S2Sr in C2/c, P replacing S (P_S), 1 in 16 | HSE06 | computed gap between filled and empty levels: 1.057 eV | net spin moment of the cell: 1 μB | largest spin moment on one atom: 0.298 μB
Ir3Ru3W2 in Pm, Pd replacing Ir (Pd_Ir) (site 3 of 3), 1 in 12 | PBEsol | density of states within about 0.4 eV of the Fermi level: 0.543 states/eV per atom
Cl6HgPt in C2/m | r2SCAN+D3(BJ) | volume: 25 Å³ per atom
Al2Au4CaSc in R-3m | r2SCAN | lattice constant a: 4.520 Å | lattice constant c: 26.10 Å
Al3Y4Zn in P4/mmm, (110) surface, 5.0 Å film | r2SCAN+SOC | work function: 3.1 eV
ScNbO4 in I41/a | LAK | mean electron mass: 1.89 electron masses
TeZn in C222 | PBEsol+D3 | volume: 25 Å³ per atom [lab value: TeZn (F-43m): volume 28.22 Å³/atom (diffraction)]
β-Cl3Tc, two-dimensional crystal, 3 layers | TASK | computed band gap: 0.0 eV
Ag2SbSeTe2 in Cmc2_1, (010) surface, 10.8 Å film | TM | computed band gap: 0.0 eV
Ge2Hf3 in P4/mbm, (101) surface, 6.5 Å film | PBEsol | surface energy: 2.3 J/m²
C5Ta2W3 in Amm2, neutral C vacancy (V_C) (site 3 of 3), 30-atom cell, from the pure elements | BLYP (remark: doubtful: it includes the strain energy of another functional's geometry) | defect formation energy: 1.3 eV
L21 AlCu2Ti, Li replacing Al (Li_Al), 1 in 8 | r2SCAN | density of states within about 0.4 eV of the Fermi level: 0.369 states/eV per atom
Na2PdSe2 in Cmc2_1 | r2SCAN | volume: 22 Å³ per atom
BiSc2Se in R3m | PBEsol (remark: without LO-TO splitting) | top optical phonon: 233 cm⁻¹
O2Si in P6_322, Pd replacing Si (Pd_Si), 1 in 12 | r2SCAN (remark: doubtful) | net spin moment of the cell: 2 μB | largest spin moment on one atom: 1.015 μB
Cd5STe5Zn in P3m1, neutral S antisite on the Te site (S_Te) (site 2 of 5), 36-atom cell, from the pure elements | r2SCAN+D4 (remark: doubtful: it includes the strain energy of another functional's geometry) | defect formation energy: -0.1 eV
In5Rh2Zn in P4_2/m, neutral In antisite on the Zn site (In_Zn), 32-atom cell, from the pure elements | PBEsol | defect formation energy: 0.0 eV
AgPd3Zn in C2/m, (001) surface, 7.0 Å film | PBEsol | density of states within about 0.2 eV of the Fermi level: 0.492 states/eV per atom
Cu2GeHgS2Te2 in Fmm2 | HSE06 (remark: doubtful: it includes the strain energy of another functional's geometry) | energy of mixing from Cu2HgGeS4 and Cu2HgGeTe4 in the I-42m structure: 47.14 meV/atom
Rh4SbZn3 in I4/mmm | r2SCAN | energy of formation: -0.5 eV per atom
CaGePtSi2 in I4mm, (100) surface, 8.5 Å film | r2SCAN (remark: doubtful) | density of states within about 0.2 eV of the Fermi level: 0.319 states/eV per atom
Ni2PtRu in I-4m2, (100) surface, 3.6 Å film | MACE-MPA-0 (machine-learned potential) | surface energy: 2.0 J/m²
Bi2IInSe4 in C2/m, neutral Kr interstitial (Kr_i), 24-atom cell | GW (G0W0@r2SCAN) | computed widest gap near the Fermi level: 1.521 eV | computed gap between filled and empty levels: 1.521 eV
AgLa3S7Sn in P6_3, As replacing S (As_S) (site 3 of 3), 1 in 28 | r2SCAN+D3(BJ) | net spin moment of the cell: 1 μB | largest spin moment on one atom: 0.359 μB